How well do first-principles methods describe C4H20Cl4CoN2O4 (P-1)?

### Volume
| source | value | notes |
|---|---|---|
| expt. | 9.86 Å³/atom | 100 K, diffraction |
| r2SCAN+U+rVV10 | 9.61 Å³/atom | calculated |